Computed values

* ThZnAsN in P4/nmm: DFT-r2SCAN clamped-ion permittivity ε∞ computed with the r2SCAN functional 11.23
* YSGG (YSGG): DFT-r2SCAN clamped-ion permittivity ε∞ computed with the r2SCAN functional 3.90
* Mg7SiN6 in Ibam: DFT-r2SCAN clamped-ion permittivity ε∞ computed with the r2SCAN functional 4.84
* Pb9(ClO4)2F16 in R-3: DFT-r2SCAN clamped-ion permittivity ε∞ computed with the r2SCAN functional 3.02
* defect chalcopyrite HgAl2S4: DFT-r2SCAN clamped-ion permittivity ε∞ computed with the r2SCAN functional 5.26
* YMoB4 in Pbam: DFT-r2SCAN clamped-ion permittivity ε∞ computed with the r2SCAN functional 30.06
* Bi4GeTe7 in P-3m1: DFT-r2SCAN clamped-ion permittivity ε∞ computed with the r2SCAN functional 27.22
* NaSmTe2 in R-3m: DFT-r2SCAN clamped-ion permittivity ε∞ computed with the r2SCAN functional 6.70
* ordered CuIn0.5Al0.5Te2 in I-4: DFT-r2SCAN clamped-ion permittivity ε∞ computed with the r2SCAN functional 9.93
* lanthanum titanium oxynitride in I2_12_12_1: DFT-r2SCAN clamped-ion permittivity ε∞ computed with the r2SCAN functional 7.71
* zinc-blende beryllium polonide in F-43m: DFT-r2SCAN clamped-ion permittivity ε∞ computed with the r2SCAN functional 8.37
* CaMg2Bi2 in P-3m1: DFT-r2SCAN clamped-ion permittivity ε∞ computed with the r2SCAN functional 10.80
* InGa2Sb3 in Cc: DFT-r2SCAN clamped-ion permittivity ε∞ computed with the r2SCAN functional 15.70
* AlGeTe in R-3m: DFT-r2SCAN clamped-ion permittivity ε∞ computed with the r2SCAN functional 8.97
* beta-silicon nitride: DFT-r2SCAN clamped-ion permittivity ε∞ computed with the r2SCAN functional 4.00; vs experiment: electronic permittivity = 4
* RaZrO3 in Pm-3m: DFT-r2SCAN clamped-ion permittivity ε∞ computed with the r2SCAN functional 4.56